DFT results

compound  symmetry  system  theory  remark  largest spin moment on one atom [μB]  observed
FeMnS$_{3}$  P2$_{1}$/m, No. 11  -  HSEsol  -  3.492  -
MnMg$_{5}$S$_{6}$  C2/m, No. 12  -  LDA+U  -  4.520  -
CrAlF6  R-3  (11-20) surface, 12.4 Å film  HSE06  -  2.577  -
Al$_{2}$NiO$_{4}$  I4$_{1}$/amd, No. 141  $\mathrm{W_{Ni}}$, 1 out of 4  PBEsol  -  1.247  -
CdI2-type VBr2  P-3m1  sheet, 4 layers  r2SCAN+D3(BJ)  not the ground state  2.719  -
IrCa$_{4}$O$_{6}$  R$\bar{3}$c, No. 167  -  AK13  -  0.636  ordered moment = 0.42 μB (for Ir, taking the moments' arrangement from a calculation, at 4 K, by neutron diffraction, on a powder)
FeCu$_{2}$GeSe$_{4}$  Fmm2, No. 42  -  HSE12s  -  3.554  -
TlFeBr3  Pnma  (001) surface, 15.1 Å film  HSE06  -  3.684  -
K2NiF4-type SnBa$_{2}$O$_{4}$  -  $\mathrm{Na_{Sn}}$, 1 out of 5  r2SCAN+D3(BJ)-ATM  doubtful: differences from other cells or methods may come from unequal k-meshes, smearings or other settings  0.733  -
PdCo$_{6}$Fe(11$\bar{2}$0) surface  P3m1, No. 156  slab thickness = 6.3 Å  HSE06  -  3.268  -
CrPS$_{4}$  C2/m, No. 12  two-dimensional structure, 2 layers thick  r2SCAN+rVV10  -  2.993  -
Fe$_{8}$Ta$_{3}$Mg  Cm, No. 8  -  HSE06  -  2.879  -
BaMnP2S8  P-3  (11-20) surface, 8.7 Å film  PBEsol  -  2.486  -
PuRb$_{2}$O$_{2}$Br$_{4}$  C2/m, No. 12  -  r2SCAN  -  2.487  -
Fe$_{3}$GeTe$_{2}$  P6$_{3}$/mmc, No. 194  -  HSE06+D3(BJ)  -  3.139  ordered moment = 1.625 μB (for Fe, saturation moment per Fe at 0 K)
paramontroseite VO$_{2}$  -  $\mathrm{Hf_{V}}$, 1 out of 8  HSE03  doubtful: the cells may differ in a second way, such as a distortion that only some of them made, so their differences needn't come from the stated change  1.125  -